Calculated properties

| Formula | Symmetry | System | Method | Remark | Volume [Å³ per atom] | experiment |
|---|---|---|---|---|---|---|
| B1 TiC | - | external pressure of 4 GPa | PET-MAD-S 1.6 (machine-learned potential) | - | 10.1 | TiC (Fm-3m) at ambient pressure: volume = 10.13 Å³/atom (diffraction) |
| SnZrBa4O8 | C2/m, No. 12 | - | rigid-ion Morse (force field) | - | 16.7 | - |
| zinc-blende ZnS | - | - | SCAN | - | 19.4 | volume = 20.51 Å³/atom (diffraction) |
| ZnInSiN3 | Cc, No. 9 | biaxially strained by +1.2% in the (001) plane | MACE-MPA-0 (machine-learned potential) | - | 12.3 | - |
| ScKO2 | R-3m, No. 166 | under uniaxial strain of -3% in the [1-100] direction | DFT (LDA) | - | 12.7 | - |
| GaScS3 | R3c, No. 161 | - | DFT-PBE | - | 20.3 | - |
| cubic NbC | - | biaxially strained by -2.4% in the (001) plane | DFT (r2SCAN) | - | 11.0 | unstrained NbC (Fm-3m): volume = 11.16 Å³/atom (diffraction) |
| GdS | Fm-3m, No. 225 | biaxially strained by +1.5% in the (11-20) plane | SevenNet-0 (machine-learned potential) | - | 22.3 | - |
| Hg3Cd3S3TeSe2 | P31m, No. 157 | - | AM05 | - | 27.5 | - |
| TiO2 | P3221, No. 154 | - | rSCAN | - | 19.7 | TiO2 (P42/mnm): volume = 10.41 Å³/atom (diffraction) |
| MgTe | Fm-3m, No. 225 | - | r2SCAN+D3(BJ)+SOC | - | 25.8 | MgTe (P63mc): volume = 33.00 Å³/atom (diffraction) |
| Ca2Cr2O5 | Pbam | -2% biaxial strain in the (001) plane | PET-OMat-S (machine-learned potential) | not the ground state | 12.0 | - |
| CdZnS2 | P3m1 | +2% uniaxial strain along [0001] | SevenNet-l3i5+D3(BJ) (machine-learned potential) | - | 22.4 | - |
| Zr3Ge3N8 | Imm2, No. 44 | under uniaxial strain of -1% in the [001] direction | MACE-MPA-0 (machine-learned potential) | - | 12.4 | - |
| Co3Ag2Cu | P3m1 | - | MACE-MPA-0 (machine-learned potential) | - | 13.7 | - |
| ordered Zr0.25Ti0.75O2 | P-4m2, No. 115 | - | SevenNet-0 (machine-learned potential) | - | 12.5 | - |
| Ge3Pb3C2 | R3m, No. 160 | - | DFT-PBE | - | 22.2 | - |
| AgW3Ta | Cm, No. 8 | - | EAM (force field) | - | 16.9 | - |
| CoRuSi4 | R-3m, No. 166 | - | MACE-MPA-0 (machine-learned potential) | doubtful: it relaxed to a cell whose proportions differ from the given one's by over 8% | 14.0 | - |
| ordered PbS0.5Se0.5 | P3m1, No. 156 | - | DFT-PBE | - | 35.4 | - |
| layered alpha-AlLiO2 | - | - | DFT-PBEsol | - | 8.0 | AlLiO2 (P41212): volume = 10.43 Å³/atom (345 K, diffraction) |
| FeLi4F7 | F-43m, No. 216 | - | DFT-PBE | - | 12.3 | - |
| TaBiBa2O6 | Pmm2, No. 25 | biaxially strained by +4.5% in the (100) plane | DFT-PBE | - | 19.6 | - |
| ordered Ge0.25Si0.75O2 | P3m1, No. 156 | - | MACE-MPA-0 (machine-learned potential) | - | 18.2 | - |